ThZn2 (P6/mmm): calculated and measured properties

Lattice constant a. Calculations give 4.513 Å with r2SCAN. In the lab it is 4.2 Å (diffraction) and 4.497 Å (diffraction).

Lattice constant c. Calculations give 3.65 Å with r2SCAN. Experiment gives 4.17 Å (diffraction).

Volume. Calculations give 21.09 Å³/atom with r2SCAN+rVV10, 22.01 Å³/atom with rVV10, 21.53 Å³/atom with PET-MAD-S 1.6 (machine-learned potential), 21.62 Å³/atom with PBE, 21.32 Å³/atom with MACE-MPA-0 (machine-learned potential), 20.61 Å³/atom with PBEsol, 21.43 Å³/atom with r2SCAN and 21.67 Å³/atom with PET-OMat-S (machine-learned potential). In the lab it is 21.71 Å³/atom (diffraction) and 21.23 Å³/atom (diffraction).